WC gives CoRuY<sub>2</sub> (110) [Fm-3m] (thickness t = 7.1 Å) a density of states within about 0.2 eV of the Fermi level of 1.280 states/eV per atom, a spin polarisation near the Fermi level of -50.37 % and a largest spin moment on one atom of 0.895 μB.

PET-OMAD-S (machine-learned potential) predicts that a neutral Mo monovacancy (site 2 of 4) in Mo<sub>4</sub>C<sub>3</sub> [R3m] (28-atom supercell, Mo-rich conditions) has a formation energy of 2.54 eV.

AM05 predicts that Pd at the Si position in β-cristobalite silicon(IV) oxide [I-42d] (1 out of 16) (remark: doubtful: it includes the strain energy of another functional's geometry) has a substitution energy of 11.09 eV.

GFN1-xTB (tight binding) gives In at the Ge position (site 1 of 4) in Ge<sub>3</sub>C<sub>2</sub> [I-4m2] (16.7% In substitution) a density of states within about 0.4 eV of the Fermi level of 0.207 states/eV per atom.

PET-MAD-S 1.6 (machine-learned potential) gives V8Al3Ga [Immm] a transverse speed of sound in a polycrystal of 3.502 km/s and an elastic Debye temperature of 483.7 K.

DFT (PBEsol) predicts that Bi at the Te position in Zn<sub>3</sub>BeTe<sub>4</sub> [I-42m] (1 out of 16) has a computed widest gap near the Fermi level of 1.344 eV and a computed gap between filled and empty levels of 0.000 eV.

PET-MAD-S 1.6 (machine-learned potential) gives PtMoHf<sub>2</sub>Si<sub>2</sub> (010) [Pmn2<sub>1</sub>] (thickness t = 13.4 Å) a surface energy of 2.84 J/m².

r2SCAN meta-GGA gives Cd at the Al position (next to 6 Ni) in AlCuNiZr [P-3m1] (1 out of 8) a lattice constant a of 4.168 Å, a lattice constant c of 8.006 Å, a mean distance from the doped site to its 6 nearest neighbours of 2.587 Å and a change in volume per atom of 1.165 %.

PET-OMat-S (machine-learned potential) gives Cd at the In position in copper indium ditelluride [I-42d] (1 out of 8) a substitution energy of 0.01 eV.

mBEEF gives RuTa<sub>4</sub> [I4/m] a density of states within about 0.2 eV of the Fermi level of 0.618 states/eV per atom.

r2SCAN meta-GGA gives calcium metastannate (100) [Pnma] (thickness t = 11.4 Å) an ionization energy of 6.51 eV. In experiments on CaSnO3 (Pnma), the ionisation energy is 8.305 eV (film, 12 nm, in situ UPS).

DFT (PBEsol) predicts that CoGdBC [Cc] has a magnetic moment of 1.73 μB per atom.

DFT-LDA predicts that the (001) surface of NiAu2Zn2 [C2/m] (10.6 Å film) has a work function of 4.57 eV.

DFT-LDA predicts that Cl replacing S (next to 2 Hf and 1 Zr) in a sheet of TiZrHfS6 (5.56% Cl) (remark: doubtful) has a net spin moment of the cell of 0.004 μB and a largest spin moment on one atom of 0.001 μB.

vdW-DF-C09 gives Lu3InO6 [R-3] a computed band gap of 3.15 eV.

DD-RSH-CAM predicts that a neutral S-on-Se antisite in Pb4S2SeTe [C2] (32-atom cell) has a computed widest gap near the Fermi level of 0.776 eV and a computed gap between filled and empty levels of 0.776 eV.